{"compound": "γ′-Ni3Al", "space_group": "Pm-3m", "system": "under uniaxial strain of +1.6% in the [001] direction", "method": "MACE-MPA-0 (machine-learned potential)", "atomic volume [Å3/atom]": 11}
{"compound": "Mo4SeTe7", "space_group": "Pm", "system": "-2.4% biaxial strain in the (001) plane", "method": "rev-vdW-DF2", "atomic volume [Å3/atom]": 24}
{"compound": "ordered InP0.5As0.5", "space_group": "P-4m2", "system": "under uniaxial strain of +1% in the [001] direction", "method": "GFN1-xTB (tight binding)", "atomic volume [Å3/atom]": 27}
{"compound": "monoclinic NiP2", "measured": "volume 14.50 Å³/atom (diffraction)", "method": "PBEsol", "atomic volume [Å3/atom]": 14}
{"compound": "rock-salt SrSe", "space_group": "Fm-3m", "measured": "volume 30.23 Å³/atom (diffraction)", "method": "PBEsol", "atomic volume [Å3/atom]": 30}
{"compound": "Ta4GeC3", "space_group": "P-43m", "system": "under uniaxial strain of +1% in the [001] direction", "method": "PET-OMAD-S (machine-learned potential)", "atomic volume [Å3/atom]": 16}
{"compound": "InAlPAs", "space_group": "R3m", "system": "-2% biaxial strain in the (0001) plane", "method": "PET-OMAD-S+D3(BJ) (machine-learned potential)", "atomic volume [Å3/atom]": 23}
{"compound": "ordered In0.5Al0.5P", "space_group": "P-4m2", "method": "PET-MAD-S 1.6 (machine-learned potential)", "atomic volume [Å3/atom]": 23}
{"compound": "Au2Cu", "space_group": "P-3m1", "method": "PBE", "atomic volume [Å3/atom]": 16}
{"compound": "LiAgB2", "space_group": "P-6m2", "system": "under an applied pressure of 6 GPa", "method": "PBE", "atomic volume [Å3/atom]": 11}
{"compound": "orthorhombic CrB", "measured": "volume 8.55 Å³/atom (diffraction)", "method": "r2SCAN+rVV10", "atomic volume [Å3/atom]": 8}
{"compound": "K2CoO2", "space_group": "P21/c", "method": "PBE+U", "atomic volume [Å3/atom]": 20}
{"compound": "fluorite-type CoSi2", "space_group": "Fm-3m", "system": "-1% biaxial strain in the (001) plane", "measured": "unstrained CoSi2 (Fm-3m): volume 12.87 Å³/atom (diffraction)", "method": "GFN1-xTB (tight binding)", "atomic volume [Å3/atom]": 14}
{"compound": "FeNiB2", "space_group": "Imma", "system": "ε_biax = +3% in the (001) plane", "method": "PBEsol", "atomic volume [Å3/atom]": 8}
{"compound": "ordered Mg0.5Cd0.5SnS2", "space_group": "Cmmm", "system": "under an applied pressure of 6 GPa", "method": "PBE", "atomic volume [Å3/atom]": 20}
{"compound": "LaIr3Si2", "space_group": "P6/mmm", "method": "PBE+rVV10L", "atomic volume [Å3/atom]": 17}
{"compound": "GeSi3C3Sn", "space_group": "P3m1", "system": "under an applied pressure of 4 GPa", "method": "rev-vdW-DF2", "atomic volume [Å3/atom]": 14}
{"compound": "ordered Hf0.5Ti0.5RuO4", "space_group": "P2/m", "method": "r2SCAN", "atomic volume [Å3/atom]": 11}
{"compound": "Sr2ZrSnO6", "space_group": "I4/m", "method": "PET-MAD-S 1.6 (machine-learned potential)", "atomic volume [Å3/atom]": 14}
{"compound": "CsBiTi2O6", "space_group": "P4/mmm", "method": "MACE-MPA-0 (machine-learned potential)", "atomic volume [Å3/atom]": 13}
{"compound": "Co2Pd2SiGe", "space_group": "P3m1", "method": "PET-OMat-S (machine-learned potential)", "remark": "doubtful: it relaxed to a cell whose proportions differ from the given one's by over 8%", "atomic volume [Å3/atom]": 14}
{"compound": "InGa2N2Sb", "space_group": "P3m1", "method": "PET-OMAD-S (machine-learned potential)", "atomic volume [Å3/atom]": 17}
{"compound": "rock-salt LiCl", "measured": "volume 17.00 Å³/atom (diffraction)", "method": "PET-OMAD-S+D3(BJ) (machine-learned potential)", "atomic volume [Å3/atom]": 15}
{"compound": "Ni2H", "space_group": "R-3m", "system": "under uniaxial strain of -1% in the [0001] direction", "method": "PET-OMat-S (machine-learned potential)", "atomic volume [Å3/atom]": 8}
{"compound": "LaYGeI2", "space_group": "R3m", "system": "ε_biax = +3% in the (0001) plane", "method": "PET-OMAD-S+D3(BJ) (machine-learned potential)", "atomic volume [Å3/atom]": 33}
{"compound": "ordered Rb0.5Li0.5TaO3", "space_group": "Pmm2", "system": "under uniaxial strain of +1% in the [100] direction", "method": "PET-OMAD-S (machine-learned potential)", "atomic volume [Å3/atom]": 13}
{"compound": "face-centered cubic Ti", "measured": "Ti (P63/mmc): volume 17.64 Å³/atom (diffraction)", "method": "SevenNet-l3i5 (machine-learned potential)", "atomic volume [Å3/atom]": 17}
{"compound": "chalcopyrite MgSiP2", "system": "under uniaxial strain of +0.8% in the [001] direction", "measured": "unstrained MgSiP2 (I-42d): volume 20.65 Å³/atom (diffraction)", "method": "PBEsol", "atomic volume [Å3/atom]": 21}
{"compound": "TiWRuCo", "space_group": "P4mm", "method": "PBE", "atomic volume [Å3/atom]": 14}
{"compound": "Sc6InN7", "space_group": "R-3m", "system": "+3% biaxial strain in the (0001) plane", "method": "PBEsol", "atomic volume [Å3/atom]": 12}
{"compound": "ordered In0.4Ga0.4Al0.2N", "space_group": "C2221", "system": "under uniaxial strain of +1% in the [010] direction", "method": "CHGNet 0.3.0+D3(BJ) (machine-learned potential)", "atomic volume [Å3/atom]": 13}
{"compound": "ordered Ge1.5Si1.5N4", "space_group": "Cc", "system": "ε_biax = +3% in the (010) plane", "method": "PET-OMAD-S+D3(BJ) (machine-learned potential)", "atomic volume [Å3/atom]": 12}